DFT results

formula, symmetry, system, functional, calculated direct band gap [eV], expt.
NaLiSbNbS6, R3, "+4.5% uniaxial strain along [0001], other dimensions held", HSE06@PBE, 1.342, -
GeTeO4, Cmmm, at 15 GPa, DFT (PBE), 1.787, -
SrBrI, -, sheet, HSEsol, 5.516, -
4H-carborundum, -, started as P63mc (form 1), DFT (PBEsol), 3.247, "SiC (3C, F-43m): smallest direct gap 6.0 eV (298 K)"
Al4TeSeS2, P3m1, -, PBE0@PBE, 2.515, -
CdZn3STe3, Pm, "+2% biaxial strain in the (001) plane, other dimensions held", HSE06@PBE, 1.419, -
WMoS2Te2, P3m1, "+4.5% biaxial strain in the (0001) plane, other dimensions held", HSE06@PBE, 1.524, -
germanium(II) sulfide, R3m, -, r2SCAN+rVV10, 0.512, "GeS (Pnma): smallest direct gap 1.7 eV (single crystal, 20 K, photoreflectance)"